| crystal | symmetry | system | functional | remark | result | experimental value |
|---|---|---|---|---|---|---|
| hexagonal CoNiGe | P-62m | (10-10)-oriented surface, 22.8 Å film | GGA-PBEsol | doubtful | net spin moment 0.09 μ_B/atom | - |
| tetragonal GaTaO4 | I4_1md | neutral vacant O site (next to 2 Ga and 1 Ta), 48-atom cell | HSE06 hybrid DFT | - | calculated largest E_g near the Fermi energy 2.831 eV; calculated highest occupied to lowest unoccupied eigenvalue gap 2.831 eV | undoped GaTaO4 (P2/c): band gap 4.61 eV (powder, diffuse reflectance) |
| hexagonal CaPtAs | P-6m2 | (11-20)-oriented surface, 8.4 Å film | PET-MAD-S 1.6 (machine-learned potential) | - | surface formation energy 1.06 J m-2 | - |
| monoclinic V5S8 | C2/m | Ag replacing vanadium (site 3 of 3), 1 in 10 | r2SCAN meta-GGA | - | unit-cell edge length a 11.13 Å; lattice constant b 6.880 Å; unit cell dimension c 8.028 Å; avg. dopant–NN distance (6 neighbors) 2.565 Å; ΔV_atom/V_atom 3.120 % | - |
| monoclinic Na4AlGaF10 | C2/m | - | PBEsol+D3(BJ) | doubtful: it includes the strain energy of another functional's geometry | ΔE_f -2.98 eV atom⁻¹ | - |
| YHSe2 | - | neutral vacant Se site (4-fold site) in a sheet, 32-atom cell, from the pure elements | r2SCAN meta-GGA | - | formation energy 4.81 eV | - |
| orthorhombic MnFe5Co6 | Immm | neutral Mn on the Co site (next to 6 Fe and 2 Mn), 24-atom cell | HSE06 hybrid DFT | - | DOS near E_F (about ±0.4 eV) 0.182 states/eV per atom; spin polarization near E_F 33.71 %; total spin magnetic moment of the cell 61.98 μ_B; largest local magnetic moment (spin contribution) 3.916 μ_B | - |
| tetragonal Hf2CN | P4/nmm | (110)-oriented surface, 6.8 Å film | r2SCAN meta-GGA | - | DOS near E_F (about ±0.2 eV) 0.199 states/eV per atom | - |
| Ti4MnAu3 | P4/mmm | Zr substituting for Ti (13-fold site), 6.25% Zr | r2SCAN meta-GGA | doubtful | total spin magnetic moment of the cell 9.693 μ_B | - |
| Cr3Si-type Mo3Pt | - | Pd replacing Mo, 2.08% Pd | r2SCAN+SOC | doubtful | DOS near E_F (about ±0.4 eV) 0.954 states/eV per atom | - |
| orthorhombic TiPt2Ga | Pmmn | Ge replacing Ga, 1 in 8 | GGA-PBEsol | - | DOS near E_F (about ±0.4 eV) 0.562 states/eV per atom | - |
| trigonal Cd9Se3Te5S | P31m | close pair | DFT-LDA | doubtful: it includes the strain energy of another functional's geometry | pair binding energy (negative = bound) 0.113 eV | - |